| Crystal | Symmetry | Case | Method | Remark | Result | observed |
|---|---|---|---|---|---|---|
| FeSi-type OsSi | - | - | PBEsol | - | unit-cell edge length a 4.749 Å; mass per unit volume 13.54 g/cm3; average distance from each atom to its closest neighbor 2.380 Å | a = 4.729 Å, density 13.704 g/cm³ (X-ray) |
| MnCoPt6 | Pmm2 | - | r²SCAN | - | total magnetic moment per atom 0.98 Bohr magnetons per atom | - |
| As2SeTe2 | R-3m | - | PET-OMAD-S+D3(BJ) (machine-learned potential) | - | ΔEf -0.07 eV atom⁻¹ | - |
| Nb4CN2 | I4/mmm | - | WC | - | density of states within about 0.2 eV of the Fermi energy 0.468 states/eV per atom | - |
| Ti5TaC6 | C2/m | - | LDA | doubtful: it includes the strain energy of another functional's geometry | ΔEf -0.93 eV atom⁻¹ | - |
| cubic perovskite PbTiO3 | - | initialized in Pm-3m symmetry | MS2 | - | computed minimum direct band gap 1.855 eV | - |
| Cs2KCr2F9 | P6_3/mmc | - | PBE+U | - | mean atomic volume 18.6 Å³ per atom | - |
| ordered Cs0.5Rb0.5InCl3 | F-43m | - | PET-OMat-S (machine-learned potential) | - | lowest Γ-point phonon frequency excluding acoustic modes (imaginary reported as negative) -41.03 cm⁻¹ | - |
| ordered InTe0.5Se0.25S0.25 | P3m1 | +3% equibiaxial strain in (0001) | PET-MAD-S 1.6+D3(BJ) (machine-learned potential) | - | mean atomic volume 32.8 Å³ per atom | - |
| ordered Si0.75Ge0.25O2 | C2/m | - | PBEsol | - | electron effective mass m* 0.46 m₀ | - |
| AgCuPdSn | R3m | 9 GPa | r²SCAN | - | unit-cell edge length a 4.420 Å; c-axis lattice parameter 21.73 Å; mass per unit volume 10.75 g/cm3; average distance from each atom to its closest neighbor 2.616 Å; shortest Ag nearest-neighbour distance 2.560 Å; maximum distance from Ag to its first-shell neighbors 3.318 Å | - |
| PdPt2Te3 | Cmc2_1 | - | PBE | - | maximum distance from Pd to its first-shell neighbors 2.901 Å | - |
| ordered Sn0.25Ge0.75S0.5Se0.5 | Imm2 | 1 GPa | PBE | - | mean atomic volume 22.8 Å³ per atom | - |
| NaNbO3 | Pm-3m | - | PBE | - | ΔEf -2.49 eV atom⁻¹ | NaNbO3 (orthorhombic, Pbcm): formation enthalpy -1287 kJ/mol (298 K) |
| ordered W0.5Mo0.5S2 | - | freestanding sheet, εyy = +1.5%, other strain components zero, y in-plane and ⊥ shortest lattice vector | r²SCAN | - | conduction band minimum below the vacuum level 4.38 eV | - |
| CaHf2Pb2 | P4/nmm | - | PBEsol | - | density of states within about 0.2 eV of the Fermi energy 1.122 states/eV per atom | - |
| PbO | - | freestanding sheet, uniaxial ΔL/L0 = +1.2% along the in-plane direction orthogonal to a shortest lattice vector | HSE03 | - | computed minimum direct band gap 3.518 eV | - |
| antiferrodistortive SrTiO3 | - | - | r²SCAN | - | structural energy difference relative to the P63/mmc form -46.70 meV/atom | - |
| RhGe | F-43m | - | PBE | - | computed bandgap energy 0.00 eV | RhGe (P213): band gap 0 eV (a metal, no gap) |
| In2GaSe3 | - | freestanding sheet, uniaxial strain εxx = +0.5%, x ∥ shortest lattice vector | PBEsol | - | transverse in-plane strain ε_trans -0.142 % | - |
| LiNbO3 | C2/m | ε_[100] = -1.6%, uniaxial | PBE | - | electron effective mass m* 1.34 m₀ | - |
| TiSSe | - | sheet, on the lattice of ZrSSe | HSE06 | - | computed minimum direct band gap 1.181 eV | - |
| wurtzite BP | - | +1% equibiaxial strain in (0001) | PBE | without LO-TO splitting | highest phonon wavenumber at q = 0 (without LO–TO splitting) 782 cm⁻¹ | unstrained BP (zinc blende, F-43m): highest zone-centre phonon 794 cm⁻¹ (300 K, Raman scattering) |
| CaHgCl3 | R3c | - | PBEsol | - | ΔEf -1.51 eV atom⁻¹ | - |
| LaYSc2O6 | P4/mmm | - | PBEsol | - | mass per unit volume 5.386 g/cm3; average distance from each atom to its closest neighbor 2.161 Å; unit-cell edge length a 5.651 Å; c-axis lattice parameter 3.994 Å; mean Sc-site bond distance (CN = 6) 1.998 Å | - |
| Ti3Ta5C4 | P3m1 | -3% biaxial strain parallel to (0001), zero out-of-plane strain | PBE | - | density of states within about 0.4 eV of the Fermi energy 0.596 states/eV per atom; energy difference ΔE with respect to the unstrained lattice 44.19 meV/atom; mean in-plane stress (negative in compression) -18.14 GPa | - |
| Co2NiIn | I4/mmm | -1.2% equibiaxial strain in (001) | PBE | - | total magnetic moment per atom 0.83 Bohr magnetons per atom | - |
| NiAs-type MgTe | P63/mmc | - | r²SCAN | - | compression modulus 51 GPa | - |
| Mo3Mn3Pt2 | P-6m2 | +0.8% uniaxial strain along [1-100] | PBEsol | - | mean atomic volume 13.6 Å³ per atom | - |
| ordered In0.8Ga0.2As0.4Sb0.6 | R3m | - | PBEsol | - | mean atomic volume 30.8 Å³ per atom | - |
| ZrMoCN | P3m1 | strained +3.38% in shear between [11-20] and [1-100] | PBE | - | average distance from each atom to its closest neighbor 2.223 Å; shortest N nearest-neighbour distance 2.229 Å; maximum distance from N to its first-shell neighbors 2.326 Å | - |
| Sc2In3GaN6 | Cm | -2.4% equibiaxial strain in (001) | PBEsol | - | computed bandgap energy 1.17 eV | - |